Calculated properties

cubic perovskite potassium trifluorozincate; LDA; mean atomic volume: 12.6 Å^3/atom [lab value: volume = 13.29 Å³/atom (diffraction)]
RuCuTi2 (P4/mmm, tetragonal); r²SCAN; mean atomic volume: 14.3 Å^3/atom
rock-salt potassium bromide; PET-OMAD-S (machine-learned potential); mean atomic volume: 35.1 Å^3/atom [lab value: volume = 35.94 Å³/atom (diffraction)]
CoCu2Al (P4/mmm); PBE; mean atomic volume: 12.0 Å^3/atom